DFT results

Compound; Space group; System; Theory; Result; experiment
MnAl; P4/mmm; at 10 GPa; WC; magnetization M 0.89 μB per atom; -
BaZrF6; Cmme; -; HSE06; volume 15.1 Å^3/atom; volume = 15.02 Å³/atom (293 K, diffraction)
gallium(II) telluride; No. 166; +1.5% uniaxial deformation along [11-20]; HSE06+D3(BJ); volume 29.1 Å^3/atom; unstrained GaTe (C2/m): volume = 29.94 Å³/atom (diffraction)
LaZrSi3; P63/mmc; -; r2SCAN; electrical resistivity at 300 K 24.6 μΩ-cm; -